{"compound": "AuNi₂Zn", "space_group": "I4̄m2", "system": "fixed AuCu₂Zn cell", "method": "GGA-PBEsol", "N(E) within ~0.2 eV of E_F [states/eV per atom]": 1.195, "average Fermi velocity [10⁵ m/s]": 2.271, "maximum atom-resolved spin moment [Bohr magnetons]": 0.000}
{"compound": "Fe2NiSi", "space_group": "Imm2", "method": "vdW-DF2", "N(E) within ~0.4 eV of E_F [states/eV per atom]": 0.755, "spin polarization near the Fermi level [%]": -42.22, "maximum atom-resolved spin moment [Bohr magnetons]": 2.651}
{"compound": "BaGaSiF", "space_group": "P4/nmm", "system": "fixed BaAlSiF cell", "method": "GGA-PBEsol", "remark": "doubtful", "N(E) within ~0.2 eV of E_F [states/eV per atom]": 0.113}
{"compound": "Ti2Ir2Rh3Pt", "space_group": "Fmmm", "method": "r2SCAN meta-GGA", "volume per atom [Å3/atom]": 14.2}
{"compound": "Ta₂GaC MAX phase", "space_group": "P6₃/mmc", "system": "+1.2% biaxial strain parallel to (0001)", "method": "r2SCAN+rVV10", "N(E) within ~0.2 eV of E_F [states/eV per atom]": 0.379, "strain energy E_s [meV per atom]": 3.952, "average in-plane stress (tensile positive) [GPa]": 3.573}
{"compound": "LaAlO₃", "space_group": "Imma", "expt.": "La2Al2O6 (R-3c): formation enthalpy -3588 kJ/mol, or -3.7185 eV/atom (298 K)", "method": "r2SCAN+rVV10", "formation energy [eV/atom]": -3.70}
{"compound": "MgHg₂O₃", "space_group": "P3m1", "method": "vdW-DF", "volume per atom [Å3/atom]": 16.8}
{"compound": "MgGa3", "space_group": "P4/mmm", "method": "HSE06 hybrid DFT", "remark": "doubtful: it includes the strain energy of another functional's geometry", "formation energy [eV/atom]": -0.07}
{"compound": "chalcostibite CuSbS₂", "system": "-2.4% biaxial strain parallel to (001)", "expt.": "CuSbS2 (orthorhombic chalcostibite, Pnma): a = 6.021, b = 3.802, c = 14.501 Å (powder XRD, on the paper's own axes); unstrained CuSbS2 (chalcostibite, Pnma): density 5.01 g/cm³ (calculated from X-ray cell)", "method": "HSE06 hybrid DFT", "unit cell dimension a [Å]": 5.922, "b [Å]": 3.715, "cell parameter along the c axis [Å]": 14.87, "density [g cm⁻³]": 5.063, "average nearest-neighbor distance [Å]": 2.334, "shortest Cu–X distance (X in the first shell) [Å]": 2.299}
{"compound": "CsNaCdSe₂", "space_group": "I4̄m2", "method": "BLYP", "formation energy [eV/atom]": -1.18}
{"compound": "Y3Ru2Au", "space_group": "P4/mmm", "method": "r2SCAN+rVV10", "formation energy [eV/atom]": -0.56}
{"compound": "MnMg₃Se₄", "space_group": "P4̄2m", "method": "HISS", "calculated band gap [eV]": 3.83}
{"compound": "Ga₄Al₂N₃As₃", "space_group": "P4̄m2", "method": "DFT-LDA", "N(E) within ~0.4 eV of E_F [states/eV per atom]": 0.144}
{"compound": "TiAg2", "space_group": "P6/mmm", "method": "GGA-PBEsol", "formation energy [eV/atom]": 0.04}
{"compound": "La₄Sc", "space_group": "I4/m", "method": "r2SCAN+SOC", "formation energy [eV/atom]": 0.03}
{"compound": "zinc-blende SiGe", "space_group": "F4̄3m", "system": "uniaxial strain ε = +2.25% along [110]", "expt.": "Si0.5Ge0.5 (alloy, amorphous): optical gap 1.43 eV (film, hydrogenated a-Si,Ge:H, about 50 at.% Ge, magnetron sputtered, Tauc plot)", "method": "r2SCAN meta-GGA", "calculated band gap [eV]": 0.55}
{"compound": "vacancy-ordered double perovskite Cs2SnCl6", "space_group": "Fm-3m", "method": "r2SCAN meta-GGA", "formation energy [eV/atom]": -1.78}
{"compound": "PB₃O₆", "space_group": "C2", "method": "revTPSS", "remark": "doubtful: it includes the strain energy of another functional's geometry", "formation energy [eV/atom]": -2.09}
{"compound": "Cu₃VSSe₃", "space_group": "R3m", "method": "PET-OMAD-S+D3(BJ) (machine-learned potential)", "bulk modulus B_0 [GPa]": 47}
{"compound": "Cd₂HgSTe₂", "space_group": "P3m1", "method": "GGA-PBEsol", "formation energy [eV/atom]": -0.34}
{"compound": "AlB₃P₂As₂", "space_group": "P3m1", "system": "-1% biaxial strain parallel to (0001)", "method": "HSE06 hybrid DFT", "volume per atom [Å3/atom]": 14.3}
{"compound": "Mg₂In", "space_group": "P6̄2m", "method": "r2SCAN meta-GGA", "formation energy [eV/atom]": -0.12}
{"compound": "MgTaN2", "space_group": "R-3m", "method": "PET-MAD-S 1.6 (machine-learned potential)", "formation energy [eV/atom]": -1.31}
{"compound": "HfPtNiAl", "space_group": "F4̄3m", "method": "GGA-PBEsol", "wavenumber of the lowest-lying optical phonon at the Brillouin zone centre (negative if imaginary) [cm^-1]": 62.26}